First-principles data

O$_2$Sn (Fd$\bar{3}$m), -2.4% uniaxial strain along [110] by rigid-ion Morse (force field) → E$_{strained}$ − E$_{unstrained}$ 4.386 meV atom⁻¹, tension-positive uniaxial stress -3.905 GPa
Al$_3$B$_2$InN$_6$ (P3m1), at 10 GPa by PBE0 → theoretical smallest direct gap 2.931 eV
C$_9$H$_5$N (P$\bar{1}$), +1.5% biaxial strain in the (001) plane by r2SCANh → theoretical band-gap energy 3.66 eV
Ba$_3$Bi$_4$Cu$_2$Mg$_2$ (P$\bar{3}$m1), +2% biaxial strain in the (0001) plane, other dimensions held by r²SCAN → E$_{strained}$ − E$_{unstrained}$ 7.468 meV atom⁻¹, mean in-plane stress σ$_∥$ (positive = tensile) 1.892 GPa
trigonal Se (P3$_1$21), +4.5% uniaxial strain along [11-20] by MACE-MPA-0+D3(BJ) (machine-learned potential) → cell volume per atom 29.1 Å3/atom [experiment: unstrained Se (P3221): volume 27.10 Å³/atom (diffraction)]
C$_6$H$_4$ClNO$_2$ (P$\bar{1}$), at 3 GPa by rVV10 → electron effective mass m* 1.17 m_0
C$_{22}$H$_8$NiO$_6$S$_{12}$ (P2$_1$/c) by HSE06+D3(BJ) (remark: doubtful: the result may have an error that comes from the set-up or the analysis) → direction-averaged hole mass m$_h$ (harmonic mean) 1.931 m_0
Al$_2$C$_2$CrTi$_3$ (P3m1) by BEEF-vdW (remark: doubtful: the average over energy may be far from the value at the Fermi level itself, and can even change the other way) → density of states N(E) averaged over approximately E$_F$ ± 0.2 eV 0.461 states/eV per atom
PuRh$_3$ (Pm$\bar{3}$m), +2% biaxial strain in the (110) plane by PET-OMat-S (machine-learned potential) → E$_{strained}$ − E$_{unstrained}$ 10.92 meV atom⁻¹, mean in-plane stress σ$_∥$ (positive = tensile) 5.269 GPa
GeRb$_2$Se$_4$Zn (P4/nbm) by HSE03 → theoretical band-gap energy 2.18 eV
Mg$_2$O$_4$Si (Cmc2$_1$) by revTPSS (remark: doubtful) → direction-averaged hole mass m$_h$ (harmonic mean) 1.238 m_0
ClCu$_2$N (P$\bar{6}$m2) by rev-vdW-DF2 → net spin moment 0.19 μB/atom
PtCuPTe2 (Cmc21), -2% biaxial strain in the (100) plane by OFR2 → theoretical band-gap energy 0.00 eV
Lu2ScAlO6 (C2/m), -3% uniaxial strain along [010] by r2SCAN+D3(BJ)-ATM → direction-averaged hole mass m$_h$ (harmonic mean) 1.167 m_0
Al$_3$AsGa$_4$P$_6$ (R3m) by PBEsol → direction-averaged hole mass m$_h$ (harmonic mean) 0.317 m_0
C4H10 (P21/c), at 3 GPa by HSE06+D3 → maximum first-shell H–neighbour separation r$_{max}$ 1.094 angstrom, ΔV/V -18.14 %